{"compound": "hafnium nitride", "space_group": "P6_3/mmc", "method": "DFT (PBEsol)", "volume [Å³ per atom]": 11.4, "expt.": "HfN (Fm-3m): volume 11.53 Å³/atom (diffraction)"}
{"compound": "Ag1 Al1 Se1 Si1 Te3", "space_group": "P1", "method": "DFT (PBEsol)", "volume [Å³ per atom]": 28.2}
{"compound": "Hg3 Se4 Zn1", "space_group": "Cm", "method": "DFT (PBEsol)", "volume [Å³ per atom]": 27.1}
{"compound": "MgHg3ZnTe5", "space_group": "R3m", "method": "DFT (PBEsol)", "volume [Å³ per atom]": 32.9}
{"compound": "hexagonal YH3O3", "method": "DFT (PBEsol)", "volume [Å³ per atom]": 8.4, "expt.": "volume 8.59 Å³/atom (diffraction)"}
{"compound": "Mg3 Pd1", "space_group": "P6_3/mmc", "method": "SevenNet-0 (machine-learned potential)", "volume [Å³ per atom]": 19.7, "expt.": "Mg3 Pd1 (P63cm): volume 19.39 Å³/atom (293 K, diffraction)"}
{"compound": "Ir5 Ru1", "space_group": "P4/mmm", "method": "DFT (PBEsol)", "volume [Å³ per atom]": 13.9}
{"compound": "As4 Ca1 In2 Sr2", "space_group": "C2/m", "method": "DFT (PBEsol)", "volume [Å³ per atom]": 26.4}
{"compound": "Ca1 Cu2 O4 Sr1", "space_group": "I4/mmm", "method": "DFT (PBEsol)", "volume [Å³ per atom]": 12.3}
{"compound": "Pd3Tl2S2", "space_group": "R-3m", "method": "PET-OMAD-S (machine-learned potential)", "volume [Å³ per atom]": 19.4}
{"compound": "Li1 Ni2 Sc4 Zn1", "space_group": "P4/mmm", "method": "PET-OMat-S (machine-learned potential)", "volume [Å³ per atom]": 17.6}
{"compound": "Ag1 Ga1 Mg2 S2 Se2", "space_group": "Fmm2", "method": "DFT (PBEsol)", "volume [Å³ per atom]": 23.4}
{"compound": "Ba1 Ga2 Ge2", "space_group": "P-3m1", "method": "MACE-MPA-0 (machine-learned potential)", "volume [Å³ per atom]": 25.9}
{"compound": "antiperovskite Ba3SnO", "method": "DFT (r2SCAN)", "volume [Å³ per atom]": 32.7, "expt.": "volume 32.34 Å³/atom (diffraction)"}
{"compound": "Cu2 In2 S3 Se1", "space_group": "C2", "method": "DFT (PBEsol)", "volume [Å³ per atom]": 21.5}
{"compound": "In6 La5 Sr1", "space_group": "Immm", "method": "DFT (PBEsol)", "volume [Å³ per atom]": 29.9}